First-principles data

| Formula | Space group | System | Functional | Calculated band gap [eV] | expt. |
|---|---|---|---|---|---|
| RuS₂ | P4₂/mnm | - | LAK | 0.00 | RuS2 (Pa-3): band gap = 1.3 eV (single crystal, optical) |
| SnO | I4/m | -2.4% biaxial strain in the (100) plane | HSE | 1.30 | unstrained SnO (P4/nmm): band gap = 0.7 eV (indirect, approximate) |
| Mg7Sn | Fm-3m | +2% biaxial strain in the (001) plane | HSEsol | 0.00 | - |
| ordered GeSe₀.₅Te₀.₅ | - | 2D slab | sX-LDA | 0.82 | - |